DFT results

V2CSi (R-3m), (11-20) surface, 7.2 Å film / DFT (PBE) / average DOS within approximately ±0.2 eV of the Fermi level 0.901 states/eV per atom
rhombohedral MgGeN2 (magnesium germanium nitride) (R3m, no. 160), (11-20) facet, d_slab = 9.6 Å / DFT (PBEsol) / E_vac − E_CBM 4.15 eV
sinoite (disilicon dinitride oxide), (110) facet, d_slab = 14.2 Å / HSE06@PBE / computed lowest direct bandgap 5.370 eV
rock-salt cesium iodide, (001) facet, d_slab = 7.6 Å / DFT (PBE) (remark: doubtful: it includes the strain energy of another functional's geometry) / surface energy γ 0.06 J m⁻²
t-hafnium oxide, (100) facet, d_slab = 9.0 Å / DFT-LDA / computed lowest direct bandgap 3.230 eV [experiment: bulk HfO2 (monoclinic, P21/c): smallest direct gap 5.61 eV (powder, 300 K, diffuse reflectance)]
monoclinic NaLi3C2O6 (C2/m, no. 12) / DFT (PBE) (remark: doubtful) / volume 11.5 A^3/atom
monoclinic yttrium scandium nitride (YSc5N6) (P2/m, no. 10), neutral point defect V_N (site 3 of 4), 24-atom cell, chemical potentials of the pure elements / BLYP (remark: doubtful: it includes the strain energy of another functional's geometry) / ΔE_f 3.48 eV
rhombohedral Mg2PBr (R3m, no. 160), (11-20) facet, d_slab = 12.7 Å / DFT (PBE) / mean nearest-neighbor separation 2.482 Å / slab thickness between the outermost nuclei 11.35 Å / shortest interatomic contact 2.372 Å
rhombohedral Hf2Zr2CN3 (R3m, no. 160), point defect B_N (next to 6 Zr), site fraction 1/12 / r2SCAN meta-GGA / unit-cell parameter a 3.259 Å / lattice parameter c 31.92 Å / mean dopant-site bond length (CN = 6) 2.321 Å / volume change per atom 1.266 %
tetragonal ordered Sn0.5Si0.5O2 (I41/amd, no. 141), neutral point defect V_Si, 36-atom cell, chemical potentials of the pure elements / DFT (PBE) / ΔE_f 14.02 eV
TiSnS4 (C2/m) / PBE+D3(BJ) / avg. interlayer spacing 5.574 Å
AgTlTe (Pnma), (010) surface, 7.3 Å film / r2SCAN meta-GGA / E_vac − E_CBM 3.77 eV